First-principles data

Task: estimate the r2SCAN result for Y₂TiAl (P2₁/m).
Answer: volume 25 Å³/atom

Q: What does r2SCAN+U+rVV10 give for Rh2O3(II)-type Fe₂O₃ (Pbcn)?
A: The volume is 10 Å³/atom.
In the lab, Fe2O3 (R-3c) shows a volume of 10.06 Å³/atom (diffraction).